Simulation summary

formula; symmetry; case; theory; remark; result; measured
KLaSi4; Pmmm; +1% biaxial strain in the (100) plane; MACE-MPA-0 (machine-learned potential); -; average volume per atom 23 Å^3/atom; -
AlCCrTi; P-3m1; -; r2SCAN; -; D(E) averaged from about 0.2 eV below to about 0.2 eV above EF 0.426 states/eV per atom; -
CsI3Pb; Pm-3m; with the lattice vectors of CsPbBr3; PBE; -; incompressibility 34 GPa; unstrained CsI3Pb (Pnma): bulk modulus 14 GPa (powder, synchrotron XRD in a diamond anvil cell)
Sn3S2Te3Se; -; sheet; rSCAN; doubtful; ionization energy 5.8 eV; -